{"compound": "Pb₃Ge₃S₂Se₂Te₂", "space_group": "Cm", "system": "in the Sn₃Ge₃S₂Se₂Te₂ lattice", "method": "optB88-vdW", "calculated smallest direct gap [eV]": 0.813}
{"compound": "tetragonal CHN", "method": "GLLB-SC", "calculated smallest direct gap [eV]": 10.74}
{"compound": "SnZnCu₂Se₃Te", "space_group": "Cm", "system": "+2.4% isotropic strain within the (001) plane", "method": "PBEsol", "volume [Å³/atom]": 24.3}
{"compound": "PbLaSOCl", "space_group": "Pm", "method": "HSE06", "remark": "doubtful: the cell and its end members may not have kept one structure", "energy of mixing from LaPbO2Cl and LaPbS2Cl in the P21/m structure [meV/atom]": 55.59}
{"compound": "Rb₂TeBr₄", "space_group": "I4/mmm", "method": "optB88-vdW", "volume [Å³/atom]": 37.9}
{"compound": "GaAl2BP4", "space_group": "Amm2", "method": "PET-OMAD-S (machine-learned potential)", "volume [Å³/atom]": 18.0}
{"compound": "Al₂Ga₂N₃P", "space_group": "Cmm2", "system": "+1.5% isotropic strain within the (001) plane", "method": "PBEsol", "energy relative to the unstrained cell [meV/atom]": 3.740, "mean in-plane stress, positive in tension [GPa]": 3.070}
{"compound": "BaCdLa2O5", "space_group": "Immm", "method": "vdW-DF-cx", "remark": "doubtful: it includes the strain energy of another functional's geometry", "formation energy [eV/atom]": -2.88}
{"compound": "AlAuTe₂", "space_group": "I4̄2d", "method": "r²SCAN", "density [g/cm³]": 6.627, "mean distance to the nearest neighbour [Å]": 2.668, "lattice constant a [Å]": 6.264, "lattice constant c [Å]": 12.24, "mean distance from the Au site to its 4 nearest neighbours [Å]": 2.742}
{"compound": "stannite CdCu₂GeSe₄", "method": "PET-MAD-S 1.6 (machine-learned potential)", "volume [Å³/atom]": 23.1}
{"compound": "Ba₄H₄At₃Cl", "space_group": "I4mm", "method": "PBEsol", "static dielectric constant": 10.3}
{"compound": "CdMg₃", "space_group": "Fm3̄m", "method": "r²SCAN", "formation energy [eV/atom]": -0.03, "lab value": "CdMg3 (D019, P63/mmc): formation enthalpy -22 kJ/mol"}
{"compound": "InScN₂", "space_group": "C2/m", "method": "PBEsol", "electron effective mass [m_e]": 0.44}
{"compound": "YScIn2N4", "space_group": "P4/mmm", "system": "+3.6% biaxial strain in the (001) plane", "method": "r²SCAN", "energy relative to the unstrained cell [meV/atom]": 30.86, "mean in-plane stress, positive in tension [GPa]": 9.655}
{"compound": "Ta₂CaO₆", "space_group": "C2/m", "method": "HISS", "calculated smallest direct gap [eV]": 6.691}
{"compound": "CdAg₂GeS₄", "space_group": "I4̄2m", "system": "+2% uniaxial deformation along [100]", "method": "PBEsol", "energy relative to the unstrained cell [meV/atom]": 0.841, "uniaxial stress, positive in tension [GPa]": 0.619}
{"compound": "HgSnS", "space_group": "P3m1", "method": "PBEsol+D3(BJ)", "remark": "doubtful: it includes the strain energy of another functional's geometry", "formation energy [eV/atom]": -0.30}
{"compound": "Ga₃Pd₂", "space_group": "P3̄m1", "method": "rVV10", "formation energy [eV/atom]": -0.47}
{"compound": "Ag₂SI₄", "space_group": "I4/m", "method": "r2SCAN+D3(BJ)-ATM", "volume [Å³/atom]": 33.4}
{"compound": "AsSI", "space_group": "P3m1", "method": "rev-vdW-DF2", "volume [Å³/atom]": 26.7}
{"compound": "Cu₂PbSrSb₂", "space_group": "P3̄m1", "method": "WC", "calculated band gap [eV]": 0.00}
{"compound": "PtCo₃N", "space_group": "Pm3̄m", "system": "+1% isotropic strain within the (001) plane", "method": "PBEsol+DMFT", "largest lasting moment of a d shell in the paramagnet [μB]": 0.943, "largest instantaneous moment of a d shell [μB]": 1.667, "mass enhancement of the quasiparticles": 2.501}
{"compound": "Pd₃Ti₂Mg", "space_group": "P4/mmm", "system": "in the MgSc₂Pd₃ lattice", "method": "PBEsol", "resistivity times mean free path, ρλ (mean over directions) [10⁻¹⁶ Ω m²]": 9.715, "resistivity times mean free path, ρλ (in the basal plane) [10⁻¹⁶ Ω m²]": 9.636, "resistivity times mean free path, ρλ (along c) [10⁻¹⁶ Ω m²]": 9.876}
{"compound": "L12 Zn₃Nb", "method": "HSE06", "remark": "without LO-TO splitting", "highest zone-center phonon [cm-1]": 244}
{"compound": "GaKTe₂", "space_group": "I4/mcm", "method": "HISS", "lowest optical phonon at the zone centre (negative if imaginary) [cm⁻¹]": 61.04}
{"compound": "Ni₂Al₃", "space_group": "Cmmm", "method": "EAM (force field)", "remark": "doubtful: it relaxed to a cell whose proportions differ from the given one's by over 8%", "volume [Å³/atom]": 15.0}
{"compound": "AgScO2", "space_group": "R-3m", "method": "HSE06", "volume [Å³/atom]": 17.9}
{"compound": "BaHfP2O8", "space_group": "P-3m1", "method": "r2SCAN+D3(BJ)-ATM", "formation energy [eV/atom]": -3.12}
{"compound": "Al₂GaB₂As₅", "space_group": "R3m", "method": "r²SCAN", "lowest optical phonon at the zone centre (negative if imaginary) [cm⁻¹]": 54.07}
{"compound": "ZnCdMg₂O₄", "space_group": "R3̄m", "system": "pressure: 15 GPa", "method": "r²SCAN", "calculated smallest direct gap [eV]": 2.753}
{"compound": "scheelite-type VLuO₄", "method": "r²SCAN", "remark": "without LO-TO splitting", "highest zone-center phonon [cm-1]": 843, "lab value": "highest zone-centre phonon 830 cm⁻¹ (Raman)"}
{"compound": "Sr₃PCl₃", "space_group": "Pm3̄m", "method": "PBEsol", "elastic constant C44 [GPa]": 16.24, "Poisson's ratio (Hill average)": 0.238, "longitudinal speed of sound in a polycrystal [km/s]": 4.671, "transverse speed of sound in a polycrystal [km/s]": 2.737, "elastic Debye temperature [K]": 290.4}